SrMg2P2 (space group #164); r2SCAN; atomic volume 23 A^3/atom
Y5PtAu4Ga30 (space group #83); r2SCAN; atomic volume 19 A^3/atom
NaBaN (space group #198); r2SCAN; atomic volume 22 A^3/atom
BaAg9 (space group #12); PBEsol; atomic volume 22 A^3/atom
FeAsSe (space group P21/c); r2SCAN+rVV10; atomic volume 16 A^3/atom
Tl2Ag2TeS (space group #11); r2SCAN; atomic volume 26 A^3/atom
Sr9Cd4Bi8Te (space group #55); r2SCAN+rVV10; atomic volume 34 A^3/atom
BiMnPtO5 (space group #55); r2SCAN; atomic volume 12 A^3/atom
Cs2SnBr2Cl4 (space group #139); r2SCAN; atomic volume 34 A^3/atom
MgAlCH (space group #166); HSE06; atomic volume 10 A^3/atom
AgZn2InS4 (space group #82); HSE06; atomic volume 22 A^3/atom
Ti2RhIr3Zn2 (space group #224); r2SCAN; atomic volume 14 A^3/atom
Pt3SnO8 (space group #10); HSE06; atomic volume 11 A^3/atom
LiCuO2 (space group #166); HSE06; atomic volume 8 A^3/atom
Au2Bi3 (space group #194); r2SCAN+rVV10; atomic volume 27 A^3/atom
Zr3N4 (space group Fd-3m); HSE06; atomic volume 13 A^3/atom [experiment: Zr3N4 (I-43d): volume 10.94 Å³/atom (diffraction)]
YWN3 (space group #62); r2SCAN; atomic volume 15 A^3/atom
LiN3 (lithium azide) (space group #12); r2SCANh; atomic volume 11 A^3/atom
Ca2TaSi6N11 (space group #100); r2SCAN; atomic volume 11 A^3/atom
CsGaP (space group #71); r2SCAN; atomic volume 38 A^3/atom
BeGeSb2 (space group #122); r2SCAN+rVV10; atomic volume 25 A^3/atom
CsTaW2N6 (space group #141); r2SCAN; atomic volume 24 A^3/atom
Na2Ca2N (space group #164); r2SCAN+rVV10; atomic volume 28 A^3/atom
DyZnGa (space group #186); r2SCAN; atomic volume 20 A^3/atom